DFT results

cesium hexaiodostannate (Cs₂SnI₆) (Fm3̄m) by r²SCAN => computed energy band gap 0.45 eV
anatase titania, under biaxial strain of +3% in the (001) plane, other dimensions fixed by GGA-PBEsol (remark: doubtful) => lowest Γ-point phonon frequency excluding acoustic modes (imaginary reported as negative) -47.03 1/cm, optical birefringence (extraordinary minus ordinary) -0.065; vs measured: unstrained TiO2 (anatase, I41/amd): size of the birefringence = 0.073 (at 589 nm, uniaxial negative)
gold tin antimonide (AuSn₂Sb₂) (Aea2), -1% (001) biaxial strain by optB88-vdW (remark: doubtful) => density of states N(E) averaged over approximately EF ± 0.2 eV 0.490 states/eV per atom
intermetallic Ag₂CuIn (P6̄m2), external pressure of 4 GPa by GGA-PBEsol => atomic volume 16.1 Å3/atom
gold zinc phosphide (AuZnP₃) (C2/m), under uniaxial strain of +3% in the [100] direction by GGA-PBEsol => atomic volume 18.2 Å3/atom
intermetallic WCo₂Al (P4/mmm) by GGA-PBE => atomic volume 12.3 Å3/atom
Nb3Ru2Al7 (Fmmm), -1% biaxial strain in the (100) plane by r²SCAN => atomic volume 15.2 Å3/atom
rock-salt rubidium hydride, +1.5% (001) biaxial strain by vdW-DF-cx => computed direct band gap 2.968 eV; vs measured: unstrained RbH (Fm-3m): optical gap = 4.91 eV (at an unstated temperature, by optical transmission)
tetragonal zirconium dioxide by PET-OMat-S (machine-learned potential) => lowest Γ-point phonon frequency excluding acoustic modes (imaginary reported as negative) 92.17 1/cm
ordered In₀.₅Al₀.₅Sb (R3m), under uniaxial strain of -3% in the [0001] direction by GGA-PBE => me* 0.03 m₀
ordered In₀.₄Ga₀.₆N (C2), under uniaxial strain of -1% in the [010] direction by LDA => computed energy band gap 0.68 eV; vs measured: In0.4Ga0.6N (alloy, P63mc): band gap = 2.05 eV (film, optical transmission)
HfZr₄C₂N₃ (R3̄m) by PET-OMat-S (machine-learned potential) => heat of formation -1.51 eV per atom
intermetallic CoPtCu₆ (P6̄m2), -0.75% (0001) biaxial strain by GGA-PBE => density of states N(E) averaged over approximately EF ± 0.2 eV 0.830 states/eV per atom, degree of spin polarisation around EF -59.58 %, max. atomic spin moment ms 1.571 Bohr magnetons, elastic strain energy 1.512 meV per atom, average in-plane stress (tensile positive) -2.288 GPa
lanthanum silver oxide (LaAgO₂) (R3̄m), external pressure of 10 GPa by HSE06+D3(BJ) => computed direct band gap 4.259 eV
Sn2Ge3Si3 (Cm), +1% uniaxial strain along [100] by vdW-DF2 => atomic volume 28.3 Å3/atom
gallium aluminum phosphide (GaAl₂P₃) (C222), under biaxial strain of -3% in the (010) plane, other dimensions fixed by GFN1-xTB (tight binding) => elastic strain energy 20.11 meV per atom, average in-plane stress (tensile positive) -5.382 GPa